Computed values

formula & symmetry & case & method & remark & result & measured \\
\hline
V$_{2}$WO$_{8}$ & Cmm2, orthorhombic & -0.5% (001) biaxial strain & GGA-PBEsol & - & cell volume per atom 13 Å3/atom & - \\
ordered Hf$_{2.5}$Zr$_{0.5}$S & C2, monoclinic & - & r2SCAN meta-GGA & - & formation energy from the elements -0.7 eV/atom & - \\
TiMnPd6 & P4/mmm & at 10 GPa & GGA-PBEsol & - & polycrystalline transverse sound velocity 2.924 km/s; Debye temperature from elastic wave velocities 407.2 K & - \\
ZnGaF5 & Immm & +1.5% uniaxial strain along [100] & r2SCAN meta-GGA & - & harmonic mean of the directional hole effective masses 1.791 m₀; applied uniaxial stress (σ > 0 for tension) 3.123 GPa & - \\
SrPbHf$_{2}$O$_{6}$ & Pmma, orthorhombic & Pmma ordered phase, 67% dissimilar pairs & PBE0 & - & spectral reflectance at 589 nm 12.70 %; refractive index at 589 nm 2.107; imaginary refractive index (589 nm) 0.000; refractive index at 193 nm 3.043; imaginary refractive index (193 nm) 0.361 & - \\
Cr$_{2}$Co & Fd$\bar{3}$m, cubic & - & DFT-LDA & doubtful: it includes the strain energy of another functional's geometry & formation energy from the elements 0.2 eV/atom & - \\
ScPd6Sb & P4/mmm & +1.2% biaxial strain in the (100) plane & SevenNet-l3i5 (machine-learned potential) & - & cell volume per atom 17 Å3/atom & - \\
AgSbF4 & P4/mmm & - & GGA-PBEsol & - & imaginary refractive index (193 nm) 0.728 & - \\
ferroelectric thiourea (CH$_{4}$N$_{2}$S) & - & at 1 GPa & HSE06+D3 & - & calculated minimum direct energy gap 4.485 eV & - \\
Heusler TiRu2Al & Fm-3m & - & HSE06 hybrid DFT & - & elastic stiffness coefficient c$_{44}$ 96.19 GPa; ν$_{H}$ 0.309; longitudinal sound speed in the polycrystalline material 6.663 km/s; polycrystalline transverse sound velocity 3.506 km/s; Debye temperature from elastic wave velocities 487.9 K & - \\
Pb$_{2}$CdSnS$_{4}$ & R$\bar{3}$m, rhombohedral & - & HISS & doubtful & electron effective mass m* 0.20 m₀ & - \\
Co$_{2}$NiCu$_{3}$Sn$_{2}$ & Pm, monoclinic & under uniaxial strain of +1% in the [001] direction & SevenNet-0 (machine-learned potential) & - & cell volume per atom 14 Å3/atom & - \\
Mg2Pt4B & Cmmm & at 12 GPa & r2SCAN meta-GGA & - & cell volume per atom 14 Å3/atom & - \\
ordered Cd$_{0.8}$Zn$_{0.2}$Se & I$\bar{4}$, tetragonal & -3.6% (001) biaxial strain, out-of-plane dimension fixed & GGA-PBEsol & - & harmonic mean of the directional hole effective masses 0.164 m₀; strain-induced change in total energy 29.06 meV atom⁻¹; average in-plane stress (σ$_{xx}$ + σ$_{yy}$)/2 (tensile > 0) -4.918 GPa & - \\
NiCu$_{5}$ & R32, rhombohedral & - & GGA-PBEsol & - & calculated energy gap 0.0 eV & - \\
Sr2HfNiO6 & P4/mmm & -0.75% biaxial strain in the (110) plane & GGA-PBEsol & - & cell volume per atom 12 Å3/atom & - \\
HT-CuCN & R3m & on the lattice of AgCN & rev-vdW-DF2 & - & electron effective mass m* 0.77 m₀ & - \\
C$_{7}$H$_{3}$ClN$_{2}$O$_{2}$ & P$\bar{1}$, triclinic & - & rVV10 & - & calculated minimum direct energy gap 2.504 eV & - \\
Nb$_{2}$MnCu$_{9}$ & P4/mmm, tetragonal & - & GGA-PBEsol & not the ground state & lowest zone-center optical phonon frequency (negative if imaginary) -49.87 cm^-1 & - \\
CrSBr & Pmmn, orthorhombic & - & r²SCAN+rVV10 & - & net spin moment 1.0 μ_B/atom & saturation moment per atom = 0.9167 μB (orthorhombic layered van der Waals, single crystal, in a saturating field, magnetization) \\
PbO$_{2}$ & I4$_{1}$/amd, tetragonal & +3% (100) biaxial strain & GGA-PBEsol & - & cell volume per atom 17 Å3/atom & unstrained PbO2 (P42/mnm): volume = 13.87 Å³/atom (diffraction) \\
MoCr$_{3}$Al$_{2}$C$_{2}$ & P3m1, trigonal & - & HSE06 hybrid DFT & without LO-TO splitting & maximum zone-center phonon frequency (no LO-TO splitting) 733 cm^-1 & - \\
UNi$_{2}$P$_{2}$ & I4/mmm, tetragonal & - & GGA-PBEsol & - & DOS spin polarization near E$_{F}$ 38.69 %; max. atomic spin moment m$_{s}$ 1.353 μ_B & - \\
Mg$_{3}$CdSnO$_{6}$ & R3m, rhombohedral & - & MS-B86bl & - & near-Fermi-level density of states (DOS, window half-width ≈ 0.4 eV) 0.277 states/eV per atom & - \\